Simulation summary

Ta7NbC2N2 in Pm (-3.6% biaxial strain in the (010) plane) was studied in DFT (r2SCAN), where its electronic density of states near the Fermi level (within about 0.4 eV) equals 0.345 states/eV per atom, its strain energy Es equals 64.43 meV per atom and its mean in-plane stress σ∥ (positive = tensile) equals -22.32 GPa.

CoNiCu in P3m1, no. 156 (+1.5% biaxial strain in the (10-10) plane) was studied in PET-OMat-S (machine-learned potential), where its strain energy Es equals 4.519 meV per atom and its mean in-plane stress σ∥ (positive = tensile) equals 4.226 GPa.

Within MACE-MPA-0 (machine-learned potential), ordered BaTiSe1.5Te1.5 in P-6m2, no. 187 is found to have a minimum optical phonon frequency ω_min at the Γ point (imaginary modes negative) of -35.17 cm-1.

Within DFT-PBEsol, CdTiH3F3 in Pmmm, no. 47 is found to have a net magnetic moment μ of 0.05 Bohr magnetons per atom.

PdNi6 in Immm, no. 71 (+0.8% biaxial strain in the (010) plane) was studied in DFT-PBEsol, where its net magnetic moment μ equals 0.60 Bohr magnetons per atom.

Within DFT-PBE, a two-dimensional crystal of VAsCl (on the lattice of VAsBr) is found to have an average nearest-neighbor distance of 2.497 Å, a distance between the outermost atomic planes of 2.970 Å and an avg. NN distance at the Cl site (3 neighbors) of 2.540 Å.

Within hybrid DFT (HSE06), ordered InP0.5As0.5 in P3m1, no. 156 is found to have a theoretical energy band gap of 0.40 eV.

Within DFT-PBE, monoclinic zirconium dioxide (at 8 GPa) is found to have a theoretical lowest direct bandgap of 4.177 eV. Experiment gives ZrO2 (monoclinic, P21/c) at ambient pressure a smallest direct gap of 5.3 eV (electron energy loss spectroscopy).